Computed values

WC predicts that AlAg [#141] has a density of states within about 0.2 eV of the Fermi level of 0.353 states/eV per atom and a mean Fermi velocity of 10.07 10⁵ m/s.

LDA predicts that Al$_{2}$Cu [#63] has a density of states within about 0.2 eV of the Fermi level of 0.333 states/eV per atom.

AM05 gives CoRuSi$_{2}$ [#123] a density of states within about 0.2 eV of the Fermi level of 0.450 states/eV per atom and a mean Fermi velocity of 3.912 10⁵ m/s.

PBE+SOC gives Mo$_{3}$Ta$_{2}$ [#166] a density of states within about 0.2 eV of the Fermi level of 0.490 states/eV per atom.

r2SCAN gives Al$_{2}$CaSi$_{2}$ [#164] a density of states within about 0.2 eV of the Fermi level of 0.097 states/eV per atom.

PBE+SOC predicts that CaF2-type Ga$_{2}$Pt (+1.12% [110]/[001] shear strain) has a density of states within about 0.2 eV of the Fermi level of 0.382 states/eV per atom and a mean Fermi velocity of 10.08 10⁵ m/s.

PBE gives body-centered tetragonal In (uniaxial strain ε = +1% along [100]) a density of states within about 0.2 eV of the Fermi level of 0.467 states/eV per atom, a mean Fermi velocity of 14.25 10⁵ m/s, a Drude plasma energy (mean over directions) of 10.06 eV, a resistivity times mean free path, ρλ (mean over directions) of 7.429 10⁻¹⁶ Ω m², an energy relative to the unstrained cell of 0.000 meV/atom and a uniaxial stress, positive in tension of 0.069 GPa. When unstrained In (I4/mmm) is measured, the plasma energy is 10.9 eV (unrestricted Drude plus two-Lorentz fit).

PBE+D3 gives β-brass (ZnCu) [#221] a density of states within about 0.2 eV of the Fermi level of 0.244 states/eV per atom and a mean Fermi velocity of 13.58 10⁵ m/s.

PBEsol gives Co$_{6}$MoTi [#187] a density of states within about 0.2 eV of the Fermi level of 0.926 states/eV per atom, a shear modulus (Hill average) of 141.3 GPa, a Young's modulus (Hill average) of 360.7 GPa, an elastic constant C11 of 464.9 GPa, an elastic constant C12 of 185.5 GPa and an elastic constant C13 of 148.8 GPa.

PBEsol gives Ru$_{5}$Ir [#187] a density of states within about 0.2 eV of the Fermi level of 0.807 states/eV per atom, a Drude plasma energy (mean over directions) of 8.202 eV, a Drude plasma energy (in the basal plane) of 8.295 eV, a Drude plasma energy (along c) of 8.013 eV, a resistivity times mean free path, ρλ (mean over directions) of 5.024 10⁻¹⁶ Ω m² and a resistivity times mean free path, ρλ (in the basal plane) of 5.058 10⁻¹⁶ Ω m².

LDA gives AgPdAuIn [#156] a density of states within about 0.2 eV of the Fermi level of 0.303 states/eV per atom and a mean Fermi velocity of 8.640 10⁵ m/s.

LDA gives AgSc$_{3}$N [#221] a density of states within about 0.2 eV of the Fermi level of 1.410 states/eV per atom.

PBEsol predicts that TaHfC$_{2}$ [#187] has a density of states within about 0.2 eV of the Fermi level of 0.279 states/eV per atom and a mean Fermi velocity of 6.159 10⁵ m/s.

PBE predicts that A15 AuV$_{3}$ has a density of states within about 0.2 eV of the Fermi level of 1.815 states/eV per atom.

LDA gives Cu$_{2}$Ru [#139] a density of states within about 0.2 eV of the Fermi level of 0.801 states/eV per atom and a mean Fermi velocity of 4.253 10⁵ m/s.

r2SCAN gives Hf2Pd [I4/mmm] a density of states within about 0.2 eV of the Fermi level of 0.588 states/eV per atom, a mean Fermi velocity of 4.940 10⁵ m/s, a Drude plasma energy (mean over directions) of 4.778 eV, a Drude plasma energy (in the basal plane) of 4.855 eV, a Drude plasma energy (along c) of 4.620 eV and a resistivity times mean free path, ρλ (mean over directions) of 12.11 10⁻¹⁶ Ω m².

WC predicts that MoB [#187] (fixed MoC cell) has a density of states within about 0.2 eV of the Fermi level of 0.816 states/eV per atom and a mean Fermi velocity of 4.618 10⁵ m/s.

r2SCAN predicts that ZnAg [#227] has a density of states within about 0.2 eV of the Fermi level of 0.238 states/eV per atom and a mean Fermi velocity of 14.69 10⁵ m/s.

r2SCAN gives LaB6 [Pm-3m] (-2.4% biaxial strain in the (001) plane) a density of states within about 0.2 eV of the Fermi level of 0.118 states/eV per atom, an energy relative to the unstrained cell of 19.89 meV/atom and a mean in-plane stress, positive in tension of -13.71 GPa.

WC gives Ru$_{2}$YP$_{2}$ [#139] (fixed YRu$_{2}$Ge$_{2}$ cell) a density of states within about 0.2 eV of the Fermi level of 0.410 states/eV per atom.

optB86b-vdW predicts that orthorhombic PtSi [Pnma] has a density of states within about 0.2 eV of the Fermi level of 0.231 states/eV per atom.

LDA gives β-AlLi [#227] (at 15 GPa) (remark: doubtful) a density of states within about 0.2 eV of the Fermi level of 0.141 states/eV per atom.

r2SCAN gives PtRu3 [Pmmm] a density of states within about 0.2 eV of the Fermi level of 1.010 states/eV per atom, a mean Fermi velocity of 4.867 10⁵ m/s, a Drude plasma energy (mean over directions) of 8.112 eV and a resistivity times mean free path, ρλ (mean over directions) of 4.563 10⁻¹⁶ Ω m².

LDA gives In$_{2}$Li$_{3}$ [#166] a density of states within about 0.2 eV of the Fermi level of 0.211 states/eV per atom.

PBE gives Cu$_{3}$Al [#187] a density of states within about 0.2 eV of the Fermi level of 0.219 states/eV per atom and a mean Fermi velocity of 8.532 10⁵ m/s.

LDA (VWN) predicts that Rh$_{2}$SrP$_{2}$ [#139] has a density of states within about 0.2 eV of the Fermi level of 0.586 states/eV per atom.

MS2 predicts that Al$_{6}$Ca [#221] has a density of states within about 0.2 eV of the Fermi level of 0.165 states/eV per atom.

PBEsol predicts that Pd (at 2 GPa) has a density of states within about 0.2 eV of the Fermi level of 2.114 states/eV per atom, a mean Fermi velocity of 3.003 10⁵ m/s, a Drude plasma energy (mean over directions) of 7.535 eV and a resistivity times mean free path, ρλ (mean over directions) of 4.044 10⁻¹⁶ Ω m². Experimentally, Pd (Fm-3m) at ambient pressure has a plasma energy of 6.5 eV (crystalline, Drude fit).

r2SCAN predicts that PdS [#194] has a density of states within about 0.2 eV of the Fermi level of 0.470 states/eV per atom, a mean Fermi velocity of 4.353 10⁵ m/s, a Drude plasma energy (mean over directions) of 4.590 eV, a Drude plasma energy (in the basal plane) of 3.744 eV, a Drude plasma energy (along c) of 5.931 eV and a resistivity times mean free path, ρλ (mean over directions) of 13.97 10⁻¹⁶ Ω m².

rev-vdW-DF2 gives antiperovskite AlSc$_{3}$C [#221] (remark: doubtful) a density of states within about 0.2 eV of the Fermi level of 0.203 states/eV per atom.

vdW-DF gives fcc Ca [#225] (+3% [001]/[110] shear strain) a density of states within about 0.2 eV of the Fermi level of 1.187 states/eV per atom, a Drude plasma energy (mean over directions) of 4.362 eV, a resistivity times mean free path, ρλ (mean over directions) of 12.45 10⁻¹⁶ Ω m², an energy relative to the unstrained cell of 2.063 meV/atom and a shear stress of 0.565 GPa.

PBEsol gives NbC [#187] (fixed NbN cell) a density of states within about 0.2 eV of the Fermi level of 0.718 states/eV per atom, a mean Fermi velocity of 4.123 10⁵ m/s, a shear modulus (Hill average) of 131.5 GPa, a Young's modulus (Hill average) of 352.1 GPa, an elastic constant C11 of 592.6 GPa and an elastic constant C12 of 260.1 GPa. In the lab, unstrained NbC (Fm-3m) shows a shear modulus of 198 GPa (room-temperature experiment of Brown et al. 1966) and a Young's modulus of 580 GPa.